Calculated properties

HISS+SOC run on MgBiO3 (R-3), (11-20) surface, 8.4 Å film finished: calculated band gap = 2.5 eV
HSE06 run on NbIr (P4/mmm) finished: calculated band gap = 0.0 eV [experiment: NbIr (phase not stated): band gap 0 eV (a metal, no gap)]
HISS run on (11-20) BaThSb2 surface (R-3m, #166), 9.2-Å-thick slab finished: calculated band gap = 1.0 eV
LAK run on (0 1 0) GaAl4P4As surface (Cm, #8), 3.9-Å-thick slab finished: calculated band gap = 2.7 eV
HISS run on InAlSe2 (P-1) finished: calculated band gap = 1.0 eV
HISS run on MnCo4Al3 (R-3m, #166) finished: calculated band gap = 0.0 eV
r2SCAN run on (1 0 0) V8Au surface (I4/mmm, #139), 13.3-Å-thick slab finished: calculated band gap = 0.0 eV
HSE06 run on Zr2Pt2GaBi (I-42d, #122) finished: calculated band gap = 1.3 eV
HSE06 run on (1 1 0) anti-post-perovskite V3PN surface, 5.9-Å-thick slab finished: calculated band gap = 0.0 eV [experiment: bulk V3PN (filled Re3B type, Cmcm): band gap 0 eV (a metal, no gap)]
HSE06+D3(BJ) run on Hf2Ti2Se5Te3 (Pm), sheet, 3 layers finished: calculated band gap = 0.0 eV
PBEsol run on (1 1 0) ordered Zr0.8Ti0.2C surface (I4/mmm, #139), 9.2-Å-thick slab finished: calculated band gap = 0.0 eV
HSE06 run on (1 0 0) YCuBC surface (P4/nmm, #129), 8.9-Å-thick slab finished: calculated band gap = 0.0 eV
HISS run on Mg3YCu3 (P63/m, #176) finished: calculated band gap = 0.0 eV
HISS run on (1 0 0) BaH2TeO2F4 surface (Pmn21, #31), 8.2-Å-thick slab finished: calculated band gap = 7.0 eV [experiment: bulk BaH2TeO2F4 (Pmn21): optical gap 5.9 eV]
r2SCAN run on CaBi2F8, (100) slab, ca. 8 Å thick, in the ordered crystal's own setting, outermost F sites occupied by Cl finished: calculated band gap = 1.0 eV
HSE06 run on (1 0 0) SrMg2Ir2 surface (I4/mmm, #139), 6.5-Å-thick slab finished: calculated band gap = 0.0 eV
QSGW run on Mg2Cd2S2TeSe (Pm, #6) finished: calculated band gap = 3.0 eV
vdW-DF-cx run on Sc3Cu (Pnma, #62) finished: calculated band gap = 0.0 eV
PBEsol run on Nb2WCN2 (P-6m2), (11-20) surface, 8.8 Å film finished: calculated band gap = 0.0 eV
HSE06 run on (1 1 0) Heusler ZrCo2Al surface, 8.5-Å-thick slab finished: calculated band gap = 0.0 eV
HSE06 run on (1 0 0) BaAg2SnS2Se2 surface (C2, #5), 12.3-Å-thick slab finished: calculated band gap = 1.7 eV
HSE06 run on Zr2In (C2/m), (001) surface, 13.8 Å film finished: calculated band gap = 0.0 eV
LDA run on (1 0 0) Sc2Cu2Sn surface (P4/mbm, #127), 7.1-Å-thick slab finished: calculated band gap = 0.0 eV
r²SCAN+rVV10 run on PdGeBi (C2/m) finished: calculated band gap = 0.0 eV